Formula	Space group	System	Method	V/N [A^3/atom]	expt.
ZrTi2N3	I4/mmm	-1% biaxial strain in the (001) plane	r2SCAN	10.3	-
H3TeCCl3	P21/c	+1% uniaxial strain along [010]	rev-vdW-DF2	18.6	unstrained H3TeCCl3 (P21/c): volume 18.84 Å³/atom (diffraction)
GaNbO2Se2	Cmmm, orthorhombic	-	CHGNet 0.3.0 (machine-learned potential)	16.9	-
PtNiSi2	P4mm, tetragonal	-	PBE	13.3	-
InAlSb2	P3m1	-1% uniaxial strain along [11-20]	PET-OMAD-S (machine-learned potential)	31.6	-
Pt3NiSi4	Pm	+2% biaxial strain in the (001) plane	PET-OMat-S (machine-learned potential)	14.8	-
Ga4Sb3Bi	P-43m, cubic	+0.8% biaxial strain in the (001) plane	PET-OMAD-S (machine-learned potential)	29.5	-
TaNbS4	P-6m2, hexagonal	+1.6% biaxial strain in the (0001) plane	rev-vdW-DF2	19.3	-